PbSi₃C₃Sn (No. 6), +1% (001) biaxial strain by r2SCAN => lowest optical phonon frequency at Γ (imaginary shown as negative) 71.99 cm^-1
Co₂RuSn (No. 225) by r2SCAN => ΔEf 0.12 eV atom⁻¹
RbLiZnF6 (P312) by MS2 (remark: doubtful: it includes the strain energy of another functional's geometry) => ΔEf -1.95 eV atom⁻¹
GeN₃Cl (No. 11) by PBEsol => calculated density 2.974 g cm⁻³, ⟨dNN⟩ 1.624 Å, lattice parameter a 5.724 Å, b-axis length 3.612 Å, unit-cell parameter c 8.138 Å, β (conventional cell) 94.93 °
Zn3Pb3Se5Te (P3m1) by r²SCAN+SOC => hole conductivity effective mass (directional harmonic mean) 0.426 m_0
V₄Au₂CN (No. 164) by HSE06 => calculated bandgap energy 0.00 eV
ZnCd₃Te₄ (No. 156) by r2SCAN => calculated density 5.644 g cm⁻³, ⟨dNN⟩ 2.768 Å, lattice parameter a 4.545 Å, unit-cell parameter c 15.01 Å, ⟨d⟩ from the Zn site to its 4 NNs 2.719 Å
Cd5HgZn2Te8 (P3m1) by Stillinger-Weber (force field) (remark: without LO-TO splitting) => highest phonon wavenumber at q = 0 (without LO–TO splitting) 263 cm^-1
Cs₂Cu₂SSe (No. 38) by PBEsol => calculated lowest direct bandgap 1.460 eV
ScHfV₂P₂ (No. 107) by OFR2 => density of electronic states g(E) within roughly 0.2 eV on either side of the Fermi level 0.388 states/eV per atom
SnGeSe₄ (No. 65) by HSE06 => average volume per atom 25.9 Å³ per atom
Ti3PtSe8 (P-3m1), on the lattice of Hf3PtSe8 by r²SCAN+D3(BJ) => ⟨dNN⟩ 2.578 Å, ⟨d⟩ from the Ti site to its 6 NNs 2.598 Å
CaAl2C2 (P-3m1), at 4 GPa by PBEsol => lowest optical phonon frequency at Γ (imaginary shown as negative) 214.0 cm^-1, orientation-averaged phonon thermal conductivity at 300 K 32.20 W/m·K, in-plane (⊥ c) lattice thermal conductivity at 300 K 37.22 W/m·K, c-axis component of the lattice thermal conductivity tensor at 300 K 22.16 W/m·K, average lattice thermal conductivity of the isotopically pure crystal at 300 K 33.11 W/m·K
NH₄At (No. 44) by PBEsol => hole conductivity effective mass (directional harmonic mean) 0.989 m_0
Ba₂Se₃ (No. 109) by SOGGA => average volume per atom 30.1 Å³ per atom
FeC2 (Immm) by PET-OMat-S (machine-learned potential) => average volume per atom 7.8 Å³ per atom
K₄SiGeSb₄ (No. 23) by r2SCAN => ΔEf -0.41 eV atom⁻¹
ZnB₂O₄ (No. 15) by HSE06 => calculated lowest direct bandgap 6.805 eV
PtGe₂ (No. 225) by rev-vdW-DF2 => average volume per atom 18.9 Å³ per atom; vs expt.: PtGe2 (Pnnm): volume = 17.39 Å³/atom (diffraction)
CaZrBi₂ (No. 166), -1.2% uniaxial strain parallel to [11̄00] by PBEsol => density of electronic states g(E) within roughly 0.2 eV on either side of the Fermi level 0.283 states/eV per atom, Fermi-surface average of vF 5.778 10⁵ m/s, E_strained − E_unstrained 0.644 meV per atom, uniaxial stress (tension positive) -0.584 GPa
KGaSnS₄ (No. 82), -1.5% (001) biaxial strain by PBEsol (remark: without LO-TO splitting) => highest phonon wavenumber at q = 0 (without LO–TO splitting) 363 cm^-1
CdZn₆Te₇ (No. 160) by r2SCAN => calculated lowest direct bandgap 1.461 eV
TaVSn (No. 74) by optPBE-vdW => density of electronic states g(E) within roughly 0.2 eV on either side of the Fermi level 0.795 states/eV per atom
NbMoN₂ (No. 26) by PBEsol => density of electronic states g(E) within roughly 0.2 eV on either side of the Fermi level 0.400 states/eV per atom, polycrystalline shear modulus in the Voigt-Reuss-Hill approximation 206.3 GPa, isotropic Young's modulus in the Voigt–Reuss–Hill (VRH) scheme 519.1 GPa, VRH Poisson's ratio 0.258, longitudinal sound velocity vl (polycrystalline) 8.493 km s⁻¹, isotropic aggregate VS 4.849 km s⁻¹